{"formula": "TaK2Cl6", "sg": "Fm-3m", "experiment": "volume 27.72 Å³/atom (293 K, diffraction)", "xc": "DFT-PBE", "volume [Å³/atom]": 27.0}
{"formula": "CuAu-ordered InGaP2", "sg": "P-4m2", "xc": "PBEsol+D3(BJ)", "volume [Å³/atom]": 22.3}
{"formula": "C15 Ni2La", "sg": "Fd-3m", "experiment": "volume 16.29 Å³/atom (diffraction)", "xc": "DFT-r2SCAN", "volume [Å³/atom]": 16.3}
{"formula": "LuGaO3", "sg": "R-3", "xc": "SevenNet-0 (machine-learned potential)", "volume [Å³/atom]": 11.8}
{"formula": "TiZrPb2O6", "sg": "Pmm2", "case": "(010) plane strained biaxially by +2.25%", "xc": "MACE-MPA-0 (machine-learned potential)", "remark": "doubtful: it relaxed to a cell whose proportions differ from the given one's by over 8%", "volume [Å³/atom]": 15.1}
{"formula": "AlScO3", "sg": "R3c", "experiment": "AlScO3 (Pnma): volume 9.30 Å³/atom (283 K, diffraction)", "xc": "MACE-MPA-0+D3(BJ) (machine-learned potential)", "volume [Å³/atom]": 9.8}
{"formula": "Sn2OF2", "sg": "C2/m", "experiment": "volume 18.87 Å³/atom (diffraction)", "xc": "rev-vdW-DF2", "volume [Å³/atom]": 18.7}
{"formula": "SnMg2SiO6", "sg": "R3", "xc": "MACE-MPA-0 (machine-learned potential)", "volume [Å³/atom]": 10.4}
{"formula": "HfVN2F2", "sg": "Pm", "xc": "DFT-PBEsol", "volume [Å³/atom]": 12.2}
{"formula": "AsTe", "sg": "Fm-3m", "case": "(001) plane strained biaxially by +0.5%", "xc": "SevenNet-l3i5 (machine-learned potential)", "volume [Å³/atom]": 26.4}
{"formula": "VWN2", "sg": "Imm2", "xc": "DFT-PBE", "volume [Å³/atom]": 9.5}
{"formula": "HfZrGe2S8", "sg": "Immm", "xc": "DFT-PBE", "volume [Å³/atom]": 21.6}
{"formula": "ε-Ti2N", "sg": "P42/mnm", "case": "-0.8% biaxial strain in the (001) plane", "experiment": "unstrained Ti2N (P42/mnm): volume 12.37 Å³/atom (diffraction)", "xc": "DFT-PBE", "volume [Å³/atom]": 12.3}
{"formula": "CrVS4", "sg": "P-6m2", "xc": "PBE+D3(BJ)", "volume [Å³/atom]": 15.9}
{"formula": "PtIr", "sg": "Pm-3m", "xc": "MACE-MPA-0 (machine-learned potential)", "volume [Å³/atom]": 15.6}
{"formula": "SnCuAg", "sg": "I4/mmm", "xc": "PBEsol+D3(BJ)", "volume [Å³/atom]": 17.0}
{"formula": "Lu2Ge2O5", "sg": "P-3m1", "xc": "rVV10", "volume [Å³/atom]": 14.5}
{"formula": "Sn2Si3Ge5", "sg": "I-4m2", "case": "(100) plane strained biaxially by +3%", "xc": "GFN1-xTB (tight binding)", "volume [Å³/atom]": 25.9}
{"formula": "Sn2Si4C5Ge", "sg": "P3m1", "case": "(10-10) plane strained biaxially by +3.6%", "xc": "SevenNet-0 (machine-learned potential)", "volume [Å³/atom]": 14.5}
{"formula": "Re2W2SSe7", "sg": "Pm", "case": "uniaxial strain ε = +2.4% along [100]", "xc": "r²SCAN+D3(BJ)", "volume [Å³/atom]": 20.3}
{"formula": "hexagonal diamond Si", "sg": "P63/mmc", "case": "uniaxial strain ε = -1% along [1-100]", "experiment": "unstrained Si (Fd-3m): volume 20.02 Å³/atom (298 K, diffraction)", "xc": "DFT (LDA)", "volume [Å³/atom]": 19.4}
{"formula": "ZnMgO2", "sg": "C2/m", "case": "uniaxial strain ε = -1% along [001]", "xc": "DFT-PBEsol", "volume [Å³/atom]": 9.5}
{"formula": "MoAg", "sg": "Cmmm", "case": "-1% uniaxial strain along [001]", "xc": "DFT-PBEsol", "volume [Å³/atom]": 15.6}
{"formula": "Ga2PSb", "sg": "P-4m2", "xc": "CHGNet 0.3.0+D3(BJ) (machine-learned potential)", "remark": "doubtful: it relaxed to a cell whose proportions differ from the given one's by over 8%", "volume [Å³/atom]": 23.7}
{"formula": "CdSnO2", "sg": "P4mm", "case": "pressurized to 4 GPa", "xc": "rev-vdW-DF2", "volume [Å³/atom]": 15.3}
{"formula": "MnFe3Pd2Pt2", "sg": "P4mm", "case": "-1.2% uniaxial strain along [001]", "xc": "DFT-PBE", "volume [Å³/atom]": 14.1}
{"formula": "InSc3N4", "sg": "R-3m", "case": "uniaxial strain ε = -4.5% along [0001]", "xc": "DFT-PBEsol", "volume [Å³/atom]": 11.2}
{"formula": "Sn2Cu3Ag3", "sg": "R-3m", "xc": "DFT-PBE", "volume [Å³/atom]": 17.2}
{"formula": "Cs2S", "sg": "P63/mmc", "experiment": "Cs2S (Pnma): volume 39.93 Å³/atom (diffraction)", "xc": "DFT-r2SCAN", "volume [Å³/atom]": 38.4}
{"formula": "Al2SrB2O7", "sg": "R32", "experiment": "volume 13.84 Å³/atom (diffraction)", "xc": "PBE+D3(BJ)", "volume [Å³/atom]": 14.2}
{"formula": "AuF", "sg": "Fm-3m", "xc": "optB88-vdW", "volume [Å³/atom]": 15.9}
{"formula": "InAl3N4", "sg": "Cm", "case": "uniaxial strain ε = +1.5% along [010]", "xc": "PET-OMat-S (machine-learned potential)", "volume [Å³/atom]": 12.0}